First-principles data

We ran r²SCAN on AgZnCdTlS4 (space group Aem2, no. 39) and found that its V/N is 23.9 Å³/atom.
When LiO2 (space group Fm-3m) is calculated with r²SCAN, the V/N is 7.9 Å³/atom. As measured, it has a volume of 8.59 Å³/atom (diffraction).
When SeOH2 (space group Pca21, no. 29) (at 3 GPa) is calculated with rev-vdW-DF2, the V/N is 10.7 Å³/atom.
We ran SevenNet-0 (machine-learned potential) on SnCd3STe3 (space group P3m1) (+0.8% biaxial strain in the (11-20) plane) and found that its V/N is 35.5 Å³/atom.
We ran HSE06 on Zr8Ir5RhNi2 (space group Cm, no. 8) and found that its calculated band-gap energy is 0.00 eV.
When Ti4FeAu (space group P4/mmm, no. 123) is calculated with r²SCAN, the density of states N(E) averaged over approximately EF ± 0.2 eV is 0.541 states/eV per atom.
When CaZn2O3 (space group Immm, no. 71) (at 15 GPa) is calculated with HSE06, the V/N is 10.5 Å³/atom.
When Ba2CuO3 (space group Immm) (+3.6% biaxial strain in the (001) plane, other dimensions held) is calculated with SCAN, the calculated band-gap energy is 0.00 eV.
When Ag2GeSTe2 (space group Cmc21, no. 36) (-0.8% uniaxial strain along [100]) is calculated with r²SCAN, the longest center-to-vertex distance in the Ag coordination polyhedron is 2.871 Å and the average strain perpendicular to the loading direction is 0.294 %.
We ran PBEsol on Pt2CuZn (space group I4/mmm) and found that its V/N is 13.6 Å³/atom.
When PbLaAlS4 (space group P21/m, no. 11) is calculated with M11, the calculated band-gap energy is 7.68 eV.
When La2TiZnAs2O2 (space group P-4m2) is calculated with SevenNet-l3i5 (machine-learned potential), the lowest Γ-point phonon frequency excluding acoustic modes (imaginary reported as negative) is 56.70 1/cm.
We ran PBEsol on SrZrPI (space group R3m, no. 160) and found that its ΔHf is -1.15 eV atom⁻¹.
We ran r2SCAN+D3(BJ) on C8H6N2S6 (space group P21/c, no. 14) (at 1.5 GPa) and found that its lowest Γ-point phonon frequency excluding acoustic modes (imaginary reported as negative) is 34.03 1/cm.
We ran r²SCAN on LuHfN2 (space group R-3m, no. 166) and found that its ΔHf is -2.09 eV atom⁻¹.
We ran PET-MAD-S 1.6 (machine-learned potential) on Mg3Zn3S4Se2 (space group P3m1, no. 156) (+2% uniaxial strain along [1-100]) and found that its V/N is 22.4 Å³/atom.